Calculated properties

Within PBEsol, Mg₄SnSiO₈ (P3m1, trigonal) (under uniaxial strain of -2% in the [11̄00] direction) is found to have an electron effective mass of 0.41 m_0.

VSn (P2₁3, cubic) (in the VGe lattice) was studied in PBEsol, where its electronic DOS in a window of about ±0.2 eV centered on the Fermi energy equals 0.530 states/eV per atom, its Hill shear modulus equals 89.62 GPa, its Young's modulus (Voigt–Reuss–Hill average) equals 246.3 GPa, its second-order elastic constant C11 equals 464.5 GPa, its second-order elastic constant C12 equals 257.4 GPa and its second-order elastic constant C44 equals 81.36 GPa.

VCo7 (P-6m2) was studied in SCAN+rVV10 (remark: doubtful), where its electronic DOS in a window of about ±0.2 eV centered on the Fermi energy equals 0.769 states/eV per atom, its spin polarization around the Fermi energy equals -62.63 % and its largest single-site spin moment (m_max) equals 1.819 μ_B.

Cd₂LaNi (Cmcm, orthorhombic) was studied in r²SCAN, where its calculated density equals 8.093 g/cm3, its mean nearest-neighbour distance equals 2.701 Å, its a equals 4.365 Å, its lattice parameter b equals 9.818 Å, its length of lattice vector c equals 8.090 Å and its mean distance d_avg of the 12 nearest atoms from the Cd site equals 3.132 Å. Measurements on Cd2LaNi (Cmcm) find a = 4.272, b = 9.948, c = 8.165 Å (X-ray powder and single-crystal diffraction, on the paper's own axes).

Within OFR2, NbNi7 (Fm-3m) (remark: doubtful: it includes the strain energy of another functional's geometry) is found to have an E_f of -0.08 eV atom⁻¹.

Within GAM, Cu4ZnHgGe2S2Se6 (Cm) (+3% biaxial strain in the (001) plane) is found to have a calculated band gap of 0.00 eV.

Within HSE03, In₂Ga₂As₃Sb (Fmm2, orthorhombic) is found to have a calculated minimum vertical band gap of 0.245 eV.

Within WC, B₂NP (Pmn2₁, orthorhombic) is found to have an E_f of -0.39 eV atom⁻¹.

Within PET-OMat-S (machine-learned potential), NiCo₃Ag₃Cu (P4̄m2, tetragonal) is found to have an E_f of 0.34 eV atom⁻¹.

Rb₂LiCrI₆ (P3̄m1, trigonal) (-2.25% biaxial strain in (0001), no Poisson relaxation) was studied in AM05, where its largest single-site spin moment (m_max) equals 2.976 μ_B.

Within PET-OMat-S (machine-learned potential), BaPt₂P (I4₁/amd, tetragonal) is found to have a frequency of the lowest Γ-point optical mode (negative values denote imaginary frequencies) of 17.93 cm^-1.

Within HSE06, MgLaYAl (F-43m) is found to have a calculated band gap of 0.00 eV.